Simulation summary

1. Cu3Au-type MnNi3, +2% uniaxial strain along [001], other dimensions held: r2SCAN meta-GGA lowest optical-branch frequency at the BZ center (negative for an imaginary mode) 204.1 cm^-1
2. defect chalcopyrite CdAl2S4 (space group I-4): r2SCAN meta-GGA calculated minimum direct energy gap 3.445 eV; vs observed: band gap 4.2 eV (tetragonal, approximate)
3. MgPbZnSe3 (space group P3m1, no. 156): MACE-MPA-0 (machine-learned potential) ΔH_f -0.8 eV atom⁻¹
4. monoclinic nickel tungsten oxide, +1% biaxial strain in the (001) plane: SevenNet-0 (machine-learned potential) (remark: not the ground state; without LO-TO splitting) highest optical phonon frequency at Γ 819 cm^-1; vs observed: unstrained NiWO4 (wolframite, monoclinic, P2/c): highest zone-centre phonon 891 cm⁻¹ (powder, Raman)
5. W3PN2 (space group R32, no. 155): r2SCAN meta-GGA (remark: doubtful: the cell and its end members may not have kept one structure) mixing energy relative to WN and WP in the P-6m2 structure 249.2 meV atom⁻¹
6. Pt3Cu (space group P4/mmm): r2SCAN meta-GGA ρ_ab (phonon-limited, 300 K) 11.55 μΩ cm, ρ_ph(300 K) along c 14.22 μΩ cm, electron-phonon coupling strength λ 0.504, average distance an electron travels between collisions at 300 K 5.816 nm
7. 3R-tungsten(IV) selenide: DFT-LDA V/N 20 A^3/atom; vs observed: WSe2 (P63/mmc): volume 20.15 Å³/atom (diffraction)
8. YSc2Cu3O6 (space group C2/m): HLE17 (remark: doubtful) electron effective mass 1.17 mₑ
9. GeSi7 (space group P3m1): PET-OMAD-S (machine-learned potential) V/N 20 A^3/atom
10. LaBiO2Te (space group I4mm, no. 107), on the lattice of LaYO2Te: sX-LDA calculated minimum direct energy gap 1.899 eV
11. BaSrScNbO6 (space group Cm, no. 8): evGW@r2SCAN calculated energy gap 5.3 eV
12. MgCdHgSe3 (space group Cm, no. 8): PET-OMAD-S (machine-learned potential) lowest optical-branch frequency at the BZ center (negative for an imaginary mode) 27.71 cm^-1